According to PET-OMat-S (machine-learned potential), Mo11Cr (Cmmm) has a Voigt–Reuss–Hill shear modulus of 108.5 GPa, an E_VRH of 283.5 GPa, an isotropic Poisson ratio (VRH) of 0.306, a longitudinal sound velocity v_l (polycrystalline) of 6.260 km/s, a shear sound speed (polycrystalline) of 3.309 km/s and a Debye characteristic temperature from elastic data of 442.0 K.
According to MVS, LuScMn4C4 (F222) ((001)-plane biaxial strain: +2.4%) has a N(E) within ~0.2 eV of E_F of 0.777 states/eV per atom.
At the SevenNet-0 (machine-learned potential) level, Fe2GaC (P63/mmc) (remark: not the ground state) shows a cell volume per atom of 10.8 Å3/atom.
At the MACE-MPA-0 (machine-learned potential) level, AgIn4 (R-3m) (remark: without LO-TO splitting) shows a highest Γ-point phonon frequency of 118 cm-1.
According to MS1, In3Al3Sb2As4 (P3m1) has an average electron effective mass of 0.05 mₑ.
According to DFT-HSE06, ordered MgSe0.5S0.5 (P-4m2) (under uniaxial strain of -1% in the [100] direction) has a calculated minimum direct energy gap of 3.801 eV, a strain energy E_s of 0.429 meV atom⁻¹ and a uniaxial tensile stress (negative in compression) of -0.554 GPa.
At the PET-MAD-S 1.6+D3(BJ) (machine-learned potential) level, B2AsBi (R3m) (+2% strain along the [11-20] axis, no transverse cell relaxation) shows a strain energy E_s of 4.447 meV atom⁻¹ and a uniaxial tensile stress (negative in compression) of 4.179 GPa.
According to TM, VNi2Si2 (I4/mmm) has an E_f of -0.49 eV atom⁻¹.
At the DFT-PBEsol level, MnInSi (Pnma) shows a Voigt–Reuss–Hill shear modulus of 57.60 GPa, an E_VRH of 147.2 GPa, an isotropic Poisson ratio (VRH) of 0.278, a longitudinal sound velocity v_l (polycrystalline) of 5.013 km/s and a shear sound speed (polycrystalline) of 2.781 km/s.
At the DFT-PBEsol level, Cd4Sn2SeTe5 (P3m1) shows a N(E) within ~0.4 eV of E_F of 0.207 states/eV per atom.
At the r2SCAN+D3(BJ) level, C17H22B10 (P-1) shows a cell volume per atom of 9.0 Å3/atom. In experiments on C17H22B10 (P-1), the volume is 9.63 Å³/atom (293 K, diffraction).
At the DFT-r2SCAN level, ordered ZnGa0.5Al0.5 (C2/m) ((001)-plane biaxial strain: +1.2%) shows a cell length a of 9.206 Å, a lattice parameter b of 2.848 Å, a lattice parameter c of 4.815 Å, a ρ_calc of 6.058 g/cm³, an average distance from each atom to its closest neighbor of 2.754 Å and a minimum first-shell distance around Al of 2.768 Å.
According to DFT-HSE06, ordered Sr2CaSn0.5Ge0.5S4 (C2/m) has a calculated minimum direct energy gap of 2.572 eV.
At the DFT-HSE06 level, BaCaRuInO6 (F-43m) (remark: not the ground state) shows a ρ_calc of 6.157 g/cm³, an average distance from each atom to its closest neighbor of 2.132 Å, a cell length a of 8.082 Å and an average of the 6 shortest interatomic distances from the In site of 2.114 Å.
According to DFT-PBEsol, Ti2Rh (I4/mmm) (under uniaxial strain of -1.5% in the [001] direction) has a N(E) within ~0.2 eV of E_F of 0.490 states/eV per atom, an avg. Fermi velocity v_F of 4.028 10⁵ m/s, a strain energy E_s of 1.918 meV atom⁻¹ and a uniaxial tensile stress (negative in compression) of -2.771 GPa.
At the DFT-r2SCAN level, Ti2Fe2In (P4/mbm) (remark: doubtful) shows an E_f of -0.11 eV atom⁻¹.
According to PET-MAD-S 1.6 (machine-learned potential), monoclinic Ba2BiTaO6 (under uniaxial strain of +2% in the [100] direction) has a cell volume per atom of 15.9 Å3/atom.
At the PET-OMat-S (machine-learned potential) level, Cu2Co3In3 (P-62m) (remark: without LO-TO splitting) shows a highest Γ-point phonon frequency of 235 cm-1.
According to PET-OMAD-S (machine-learned potential), NbRh (Pmma) has a cell volume per atom of 15.3 Å3/atom. Experimentally, NbRh (P4/mmm) has a volume of 15.38 Å³/atom (diffraction).
At the DFT-r2SCAN level, PtAg3 (P63/mmc) (starting from the Cmcm structure) shows a N(E) within ~0.2 eV of E_F of 0.268 states/eV per atom and a relative energy E_rel (reference: I4/mmm structure) of 130.0 meV atom⁻¹.
According to v2-sregTM, CoIr4Fe3 (I4/mmm) (remark: doubtful) has a magnetic moment per atom of 0.96 μ_B/atom.
At the DFT-PBEsol level, BaMo2O4 (I41/amd) (constrained to the CaMo2O4 lattice) shows an average distance from each atom to its closest neighbor of 2.090 Å and an average of the 4 shortest interatomic distances from the Ba site of 2.346 Å.
At the DFT-r2SCAN level, PdRu6Sn4 (P3m1) (pressurized to 6 GPa) shows a magnetic moment per atom of 0.32 μ_B/atom.
According to DFT-r2SCAN, Mn5S6 (P-31c) (remark: not the ground state) has an E_f of -0.97 eV atom⁻¹.